First-principles data

formula, symmetry, measured, method, volume [Å³ per atom]
MgZnMo3O8, "P6_3mc, No. 186", -, r2SCAN, 10.9
α-ZnP2, P43212, volume = 19.99 Å³/atom (diffraction), r2SCAN+rVV10, 19.4
MnFeVSb2(PO4)6, "P1, No. 1", -, r2SCAN+U, 12.7
Mg13InTe7Se7, "R3, No. 146", -, HSEsol, 29.6
BaNb3O6, P6322, BaNb3O6 (R3m): volume = 13.19 Å³/atom (diffraction), r2SCAN, 15.0
Na2W2O7, Pmma, Na2W2O7 (Cmce): volume = 14.36 Å³/atom (diffraction), r2SCAN, 12.5
Mg3Rh4Pd2Ga2Sb, "I4/mmm, No. 139", -, PBEsol, 14.9
ordered BaTe0.5S0.5, "R-3m, No. 166", -, r2SCAN+rVV10, 37.5
Cu2Zr7O16, "Fddd, No. 70", -, r2SCAN, 11.3
NaPt2Al, "Cmcm, No. 63", -, r2SCAN+rVV10, 16.5
Fr3SbTe3, "P2_13, No. 198", -, r2SCAN+D4, 53.2
KCo4Ga6, "Cmmm, No. 65", -, r2SCAN, 17.1